At the PBE0@PBE level, the (100) surface of K2S3 (Cmc21) (14.7 Å film) shows a theoretical Eg (direct) of 3.090 eV.

According to PBE+D3(BJ), a 2D slab of PdPtCl4 (Pc) (1 layer) has a theoretical Eg (direct) of 1.276 eV.

According to DFT-PBE, the (010) surface of Ge2N2O (Cmc21) (5.8 Å film) has a theoretical Eg (direct) of 1.497 eV.

At the HSE06@PBE level, Sn2Ge4Se3Te3 (Cm) shows a theoretical Eg (direct) of 0.457 eV.

According to hybrid DFT (HSE06), ordered Hf0.5Ti0.5O2 (P21/m) has a theoretical Eg (direct) of 5.115 eV.

At the DFT (LDA) level, the (010) surface of GeSiO4 (P21/c) (8.6 Å film) shows a theoretical Eg (direct) of 2.926 eV.

At the GLLB-SC level, SnSi5C6 (P31m) shows a theoretical Eg (direct) of 4.047 eV.

At the DFT (r2SCAN) level, tetragonal YOF (1 0 0) (9.5 Å film) shows a theoretical Eg (direct) of 4.747 eV. In experiments on bulk YOF (R-3m), the band gap is 7.2 eV (powder).

At the HSEsol level, Sn2GeSeTe2 (P3m1) shows a theoretical Eg (direct) of 0.605 eV.

According to DFT (LDA), a sheet of PbBr2 (P63mc) (1 layer) has a theoretical Eg (direct) of 2.978 eV. In the lab, bulk PbBr2 (Pnma) shows an optical gap of 3.97 eV (8 K, polarized reflectance).

At the PBEsol+U level, NbFeSb half-Heusler shows a theoretical Eg (direct) of 1.245 eV.

According to PBEsol+D3, a 2D slab of monoclinic InSe (C2/m) (2 layers) has a theoretical Eg (direct) of 1.608 eV. Experiment gives bulk InSe (rhombohedral, R3m) a smallest direct gap of 1.35 eV.

According to hybrid DFT (HSE06), AlAs (1 1 0) (16.2 Å film) has a theoretical Eg (direct) of 2.314 eV. Measurements on bulk AlAs (cubic, F-43m) find a smallest direct gap of 2.95 eV.

According to DFT-PBE, Al3PAsSb (0 1 0) (Imm2) (4.1 Å film) has a theoretical Eg (direct) of 1.374 eV.

At the hybrid DFT (HSE06) level, ordered Mg0.5Zn0.5Se (11-20) (R3m) (10.2 Å film) shows a theoretical Eg (direct) of 3.217 eV.

At the DFT (LDA) level, GeSc2Se2Te2 (Imm2) shows a theoretical Eg (direct) of 0.154 eV.

According to r2SCAN+D3(BJ), h-GaTe has a theoretical Eg (direct) of 1.128 eV. Experiment gives GaTe (P63/mmc) a smallest direct gap of 1.45 eV (film, optical transmission).

According to PBE0@PBE, Ga2AlP2As (0 1 0) (Cm) (7.8 Å film) has a theoretical Eg (direct) of 2.766 eV.

According to DFT (r2SCAN), a 2D slab of hexagonal GeSb2Te4 (1 layer) has a theoretical Eg (direct) of 0.926 eV.

At the HSE06@PBE level, rhombohedral Bi2Se3 (R-3m) shows a theoretical Eg (direct) of 0.520 eV. Measurements on it find a band gap of 0.2 eV (trigonal layered, optical measurement).

According to hybrid DFT (HSE06), a (110) film of InP (about 8 Å thick) has a theoretical Eg (direct) of 1.930 eV.

According to DFT-PBEsol, Mg2Hg2ZnTe5 (0 1 0) (Cm) (9.0 Å film) has a theoretical Eg (direct) of 1.425 eV.

At the DFT-PBE level, GaP (1 1 0) (15.6 Å film) shows a theoretical Eg (direct) of 1.697 eV. Experimentally, bulk GaP (F-43m) has a smallest direct gap of 2.78 eV (E0 end point of the alloy series).

At the r2SCAN+rVV10 level, LiInSe2 (0 1 0) (Pna21) (17.1 Å film) shows a theoretical Eg (direct) of 2.236 eV. Measurements on bulk LiInSe2 (Pna21) find a band gap of 2.85 eV.

According to DFT (r2SCAN), c-BN has a theoretical Eg (direct) of 9.506 eV. Experiment gives BN (hexagonal (layered), P63/mmc) a smallest direct gap of 6.42 eV (film, 300 K, photocurrent excitation spectroscopy).

According to DFT (r2SCAN), ordered In0.5Al0.5Sb (11-20) (R3m) (9.0 Å film) has a theoretical Eg (direct) of 1.306 eV.

At the hybrid DFT (HSE06) level, a sheet of Bi2Te3 (R-3m) (3 layers) shows a theoretical Eg (direct) of 0.764 eV. When bulk Bi2Te3 (R-3m) is measured, the smallest direct gap is 0.18 eV.

At the HSE06@PBE level, Ga2TeSe (R3m) shows a theoretical Eg (direct) of 0.750 eV. In experiments on GaTe0.5Se0.5 (alloy, monoclinic, C2/m), the band gap is 1.8 eV (nanostructure, photoluminescence).

At the HSEsol level, InAlAsSb (11-20) (P3m1) (8.6 Å film) shows a theoretical Eg (direct) of 1.788 eV.

According to DFT-PBEsol, ScZnAlO4 (11-20) (R3m) (6.4 Å film) has a theoretical Eg (direct) of 3.186 eV.

According to revTPSS, a 2D slab of Janus SnSSe (2 layers) has a theoretical Eg (direct) of 1.281 eV.

According to HSE06@PBE, chalcopyrite ZnSnP2 (I-42d) has a theoretical Eg (direct) of 1.787 eV. Measurements on it find a band gap of 1.66 eV (chalcopyrite, at Γ).